[GGA-PBEsol] rock-salt ScN (Fm-3m) (remark: doubtful): atomic volume = 11.1 Å³ per atom; vs experiment: volume 11.46 Å³/atom (diffraction)
[r²SCAN+D3(BJ)] moschelite (HgI), +1.5% strain along [100], no Poisson relaxation: average electron effective mass = 0.21 m_0
[GGA-PBE] Pd3Ge (Pm-3m, #221): bulk modulus B = 160 GPa
[GGA-PBEsol] Hg6Si2O7 (C2/m), -2% biaxial strain in the (010) plane (remark: doubtful): E_strained − E_unstrained = 7.318 meV/atom
[GGA-PBE] GeSi2O6 (C2, #5): atomic volume = 13.7 Å³ per atom
[DFT-LDA] RuNbO4 (Cmmm, #65), +2.4% [100] uniaxial strain: longest center-to-vertex distance in the Ru coordination polyhedron = 1.992 Å, average transverse strain = -0.580 %
[PET-OMat-S (machine-learned potential)] InGaNAs (R3m, #160): bulk modulus B = 66 GPa
[PBE+D3] MgTl2N2 (R-3m, #166) (remark: doubtful): density of states N(E) averaged over approximately EF ± 0.2 eV = 0.032 states/eV per atom
[AM05] GeSi5 (I-4m2, #119), at a pressure of 4 GPa: atomic volume = 19.9 Å³ per atom
[HSE06@PBE] AlGaB2N4 (Amm2), +1% uniaxial strain along [001]: calculated direct gap Eg,dir = 4.609 eV
[PBE0] Ga2PAs (P3m1, #156), keeping the In2PAs lattice: calculated direct gap Eg,dir = 0.503 eV; vs experiment: GaP0.5As0.5 (alloy, F-43m): smallest direct gap 2.04 eV (polycrystal, 1e+17 carriers per cm³, 300 K, electroreflectance)
[PET-OMat-S (machine-learned potential)] Ru2RhAl3 (Pmmm, #47): heat of formation = -0.81 eV per atom